Computed values

## Y2LuB6 (R-3m)
MS2 results
remark: doubtful: it includes the strain energy of another functional's geometry
enthalpy of mixing ΔH_mix from the P6/mmm end members YB2 and LuB2: 7.607 meV per atom

## Sn3STe2 (P-3m1)
PBE results
formation energy: -0.31 eV atom⁻¹

## LaO2Rb (R-3m, rhombohedral)
PBEsol results
bulk modulus K: 72 GPa

## tetragonal thallium indium diselenide (I4/mcm, tetragonal)
PBEsol results
G_Hill: 14.83 GPa
Hill-averaged Young's modulus: 38.21 GPa
C11: 46.30 GPa
C12: 17.93 GPa
C13: 17.51 GPa
experiment: C11 42.11 GPa (single crystal, ultrasonic pulse-echo overlap), C12 12.59 GPa (single crystal, ultrasonic pulse-echo overlap), C13 8.93 GPa (single crystal, ultrasonic pulse-echo overlap)

## brucite (H2MgO2), +3% biaxial strain in the (0001) plane, other dimensions held
HSE06@PBE results
calculated band gap: 6.05 eV

## AlCTi2 MAX phase (P6_3/mmc, hexagonal)
PBEsol results
calculated band gap: 0.00 eV
experiment: band gap 0 eV (MAX phase, a metal, no gap)

## AuInLi2 (F-43m, cubic)
LDA results
DOS within ~0.2 eV of E_F: 0.295 states/eV per atom
mean magnitude of the group velocity on the Fermi surface: 10.84 10⁵ m/s
G_Hill: 24.01 GPa
Hill-averaged Young's modulus: 64.76 GPa
C11: 82.19 GPa
C12: 65.79 GPa

## sulvanite Cu3NbS4 (P-43m)
HSE06 results
calculated band gap: 2.69 eV